Simulation summary

crystal	symmetry	case	functional	remark	atomic volume [Å3/atom]	lab value
ordered Sn1.5Si1.5C	P3m1	-	DFT-PBEsol	-	17.7	-
Zr2TiS4Se2	P3m1	+1% [11-20] uniaxial strain	r2SCAN+D3(BJ)	-	22.5	-
Ir2PtPd	P4/mmm	-	SevenNet-l3i5 (machine-learned potential)	-	15.0	-
Cu4CoSn2S7	C2	-	MACE-MPA-0 (machine-learned potential)	not the ground state	19.9	-
ordered Sc0.75Al0.25N	P2/m	biaxial ε∥ = +0.75%, (100) plane	PET-OMAD-S (machine-learned potential)	-	10.6	-
BaPdAgBiSb	Pma2	-	PET-OMat-S (machine-learned potential)	-	27.3	-
Zr2IrRu3	R-3m	-	DFT-r2SCAN	-	16.5	-
Fe9Al8In4	P1	+1.5% biaxial strain in the (100) plane	SevenNet-l3i5 (machine-learned potential)	-	15.2	-
NbRuCoPt	Pmmm	-	BEEF-vdW	-	14.3	-
CH8N4O4Te	P-1	biaxial ε∥ = +1%, (100) plane	rVV10	-	9.6	-
Ir4Rh5Ni	P4/mmm	-1% [001] uniaxial strain	MACE-MPA-0 (machine-learned potential)	-	13.9	-
ordered W0.4Mo0.6N	P-6m2	-	DFT-PBEsol	-	10.0	-
zinc-blende BeS	F-43m	+1.5% biaxial strain in the (111) plane	SevenNet-0 (machine-learned potential)	-	14.8	-
Nb2NiBi	P2_1/m	-	DFT-PBEsol	-	17.9	-
C7H16F3NO3S	P-1	at 2 GPa	PET-OMAD-S+D3(BJ) (machine-learned potential)	-	8.2	C7H16F3NO3S (P-1) at ambient pressure: volume 10.01 Å³/atom (173 K, diffraction)
CrTe2	Pnnm	biaxial ε∥ = -0.5%, (001) plane	DFT-r2SCAN	not the ground state	25.3	-
MgCdScN	P2/m	-	DFT-r2SCAN	-	18.1	-
Au2InSn	Cm	-	DFT-r2SCAN	-	23.1	-
LaVS4	I4_1/a	-	DFT-PBEsol	-	22.8	-
TiMoCN	R3m	pressurized to 3 GPa	DFT-r2SCAN	-	9.9	-
AgGa2PSe2	I-4m2	+1% biaxial strain in the (001) plane	DFT-r2SCAN	-	23.5	-
SiC	P-4m2	-	MEAM (force field)	-	10.4	SiC (R3m): volume 10.33 Å³/atom (diffraction)
PtAl4Pb	P4/mmm	-	r2SCAN+SOC	-	20.2	-
Mg4Sc5Ni	P4/mmm	-	r2SCAN+rVV10	-	21.7	-